compound  space group  method  remark  net spin moment [Bohr magnetons per atom]  expt.
orthorhombic CuRb₂Cl₄  Cmce, orthorhombic  HSEsol  -  0.14  -
Mo  Im-3m  revPBE+D3  -  0.00  -
A15 SnV₃  Pm3̄n, cubic  rVV10  -  0.00  -
tetragonal Mn₂B  I4/mcm, tetragonal  vdW-DF2  in its own antiferromagnetic order  0.00  -
α-Cr₂Zr  -  BLYP  -  0.00  -
cubic V₄AlS₈  F4̄3m, cubic  vdW-DF2  -  0.38  -
tetragonal Mo5Si3  I4/mcm  revPBE+D3  -  0.00  -
CeRhIn5  P4/mmm  HSE06+D3  in its own antiferromagnetic order  0.00  -
monoclinic NiPS₃  C2/m, monoclinic  rev-vdW-DF2  in its own antiferromagnetic order  0.00  -
monoclinic EuKSiS₄  P2₁, monoclinic  revPBE  -  0.86  -
Ru2VGe  Fm-3m  LAK  in its own antiferromagnetic order  0.00  -
cubic Sr  Fm3̄m, cubic  r²SCAN+rVV10  -  0.19  -
FeCr2O4  Fd-3m  LAK  in its own antiferromagnetic order  0.00  saturation moment per atom = 0.11 μB (spinel)
Fe2B2O5  P-1  vdW-DF-cx  in its own antiferromagnetic order  0.00  -
rutile-type NiF₂  -  MS2  in its own antiferromagnetic order  0.00  -
hexagonal Pb₃Y₅  P6₃/mcm, hexagonal  HSE06+D3  -  0.00  -
FeSi-type CrSi  -  vdW-DF-cx  -  0.00  -
cubic In₃Gd  Pm3̄m, cubic  vdW-DF-cx  in its own antiferromagnetic order  0.00  -
hübnerite (WMnO₄)  -  PBE0  in its own antiferromagnetic order  0.00  -
Sr2Co2O5  Ima2  B3LYP  in its own antiferromagnetic order  0.00  -
EuTiO3  Pm-3m  GGA-PBEsol  in its own antiferromagnetic order  0.00  EuTiO3 (perovskite, slightly tetragonal at low temperature, I4/mcm): saturation moment per atom = 1.346 μB (powder, SQUID magnetometry)
hexagonal ZrCl₃  P6₃/mcm, hexagonal  PBE+D3  -  0.00  -
Cr2AlC MAX phase  P63/mmc  revPBE  in its own antiferromagnetic order  0.00  -
cubic V₃Si  -  r²SCAN0  -  0.16  -